Calculated properties

Q: What does PET-OMat-S (machine-learned potential) give for hexagonal GeNi3PtSi (P-6m2) (remark: without LO-TO splitting)?
A: The top zone-centre optical mode is 296 cm-1.

Q: What does r2SCAN+D3(BJ) give for monoclinic C2H8MgN2O4S2 (P21/c) (pressurized to 4 GPa)?
A: The hole effective mass m_h* harmonically averaged over directions is 3.000 m_0.

Task: estimate the r2SCAN meta-GGA result for orthorhombic Ca2HfIr4Ti3 (C222).
Answer: mean density of states in a window of roughly ±0.2 eV centred on E_F 0.743 states/eV per atom

Task: estimate the Stillinger-Weber (force field) result for rhombohedral HgS2Te3Zn4 (R3m) ((0001) plane strained biaxially by +0.5%).
Answer: strain energy 0.591 meV atom⁻¹ and mean in-plane normal stress in the tension-positive convention 0.724 GPa

Q: What does OFR2 give for monoclinic Mo2ReSSe5 (Cm) (pressurized to 8 GPa)?
A: The mean density of states in a window of roughly ±0.2 eV centred on E_F is 0.411 states/eV per atom.

Q: What does v2-sregTM give for orthorhombic Cu2IrMo2Pt3 (Pmm2)?
A: The mean density of states in a window of roughly ±0.2 eV centred on E_F is 0.883 states/eV per atom.

Q: What does DFT (PBEsol) give for orthorhombic Co3CuZr8 (C222) ((010) plane strained biaxially by -1%)?
A: The volume per atom is 18 A^3/atom.

Task: estimate the r2SCAN+D3(BJ) result for tetragonal B7NSb6 (I-4m2).
Answer: mean density of states in a window of roughly ±0.4 eV centred on E_F 0.060 states/eV per atom

Q: What does vdW-DF2 give for hexagonal GaNiSc (P-62m) (uniaxially strained by -3% along [1-100]) (remark: doubtful)?
A: The mean density of states in a window of roughly ±0.2 eV centred on E_F is 0.718 states/eV per atom.

Task: estimate the DFT (PBEsol) result for tetragonal CdMg2Se5Zn2 (I-4m2).
Answer: hole effective mass m_h* harmonically averaged over directions 0.323 m_0, Voigt–Reuss–Hill shear modulus 19.09 GPa, Hill Young's modulus E_H 51.30 GPa, C11 86.90 GPa and C12 29.54 GPa

Task: estimate the DFT (PBEsol) result for Cr4InGa (P4/nmm) (remark: doubtful).
Answer: formation energy per atom 0.1 eV/atom

Task: estimate the DFT (PBEsol) result for orthorhombic Ca8CdInZn6 (Cmmm).
Answer: mean density of states in a window of roughly ±0.4 eV centred on E_F 0.646 states/eV per atom

Task: estimate the revTPSS result for orthorhombic BaSb2Ti (Cmcm) (remark: doubtful: it includes the strain energy of another functional's geometry).
Answer: formation energy per atom -0.7 eV/atom

In experiments on Al2SiO5 (Pnnm), the volume is 10.69 Å³/atom (diffraction).
Task: estimate the rigid-ion Morse (force field) result for Al2SiO5 (Pnnm).
Answer: volume per atom 11 A^3/atom

Q: What does DFT (PBEsol) give for rhombohedral Cd4PbS5 (R3m)?
A: The CBM effective mass is 0.22 m_0.

Q: What does r2SCAN meta-GGA give for monoclinic As2CaO8Ti (C2/m) (remark: doubtful)?
A: The CBM effective mass is 1.34 m_0.

Task: estimate the HSE06 hybrid DFT result for tetragonal AuRu5 (P4/mmm).
Answer: C33 406.1 GPa, C44 160.9 GPa, ν_H 0.279, aggregate compressional wave velocity V_P 5.942 km/s, polycrystalline shear wave velocity 3.292 km/s and Debye temperature from elastic constants 453.5 K

Q: What does r2SCAN meta-GGA give for monoclinic Cu2GeHgS2Te2 (C2)?
A: The average Hg-site bond length (4 nearest neighbors) is 2.719 Å.

Q: What does r2SCAN meta-GGA give for BaMgAuSi2 (I-4m2)?
A: The mean density of states in a window of roughly ±0.2 eV centred on E_F is 0.276 states/eV per atom, the Voigt–Reuss–Hill shear modulus is 48.00 GPa, the Hill Young's modulus E_H is 117.0 GPa, the C11 is 121.2 GPa, the C12 is 38.57 GPa and the C13 is 44.17 GPa.

Q: What does G0W0+BSE give for monoclinic As3LiO8 (C2/m)?
A: The binding energy of the lowest Q = 0 exciton is 0.653 eV, the E_opt (first bright exciton) is 3.974 eV and the BSE refractive index at 589 nm is 1.818.

Task: estimate the r2SCAN+rVV10 result for triclinic C10H4O2Se4 (P-1) (in the unit cell of C10H4O2S4).
Answer: hole effective mass m_h* harmonically averaged over directions 1.753 m_0

Task: estimate the DFT (PBEsol) result for rhombohedral Mg2O6TiZr (R3) ((11-20) plane strained biaxially by +2%).
Answer: optical absorption threshold at 10 per micron 3.744 eV, power reflection coefficient at 589 nm 16.35 %, n at 589 nm 2.358, extinction coefficient κ (λ = 589 nm) 0.000, n at 193 nm 2.185 and extinction coefficient κ (λ = 193 nm) 1.213

Task: estimate the PET-OMAD-S+D3(BJ) (machine-learned potential) result for monoclinic Cl4P3SbZn4 (Cm).
Answer: K_0 30 GPa

Q: What does SevenNet-l3i5 (machine-learned potential) give for orthorhombic Fe6MoTi5 (Immm)?
A: The lowest zone-center optical phonon frequency (negative if imaginary) is 103.8 cm-1.

Q: What does HSE06 hybrid DFT give for monoclinic Hf2Mo (C2/m)?
A: The mean density of states in a window of roughly ±0.2 eV centred on E_F is 0.627 states/eV per atom.

Q: What does DFT (PBEsol) give for orthorhombic BaEr2O5Pd (Immm)?
A: The volume per atom is 14 A^3/atom.

Task: estimate the DFT (PBEsol) result for orthorhombic Al3Mn2Pt (Pmmm) (90° spiral magnetic order).
Answer: mean density of states in a window of roughly ±0.4 eV centred on E_F 0.583 states/eV per atom, maximum spin magnetic moment on a single atom 1.744 Bohr magnetons and relative total energy (ferromagnetic start = 0) -18.95 meV per Mn atom

Task: estimate the MACE-MPA-0 (machine-learned potential) result for tetragonal Ag3MnZn4 (P4/mmm).
Answer: volume per atom 16 A^3/atom

Task: estimate the MS0 result for orthorhombic Al2GaIn3Sb6 (C222).
Answer: CBM effective mass 0.03 m_0

Task: estimate the DFT (PBEsol) result for monoclinic Ge3Mg2S6Zn (P2/m).
Answer: mean density of states in a window of roughly ±0.4 eV centred on E_F 0.057 states/eV per atom

Q: What does LDA (VWN) give for tetragonal CoNi6Si7 (P4/mmm)?
A: The calculated band gap E_g is 0.0 eV.

Task: estimate the OFR2 result for rhombohedral C5Ti2WZr2 (R3m).
Answer: mean density of states in a window of roughly ±0.2 eV centred on E_F 0.247 states/eV per atom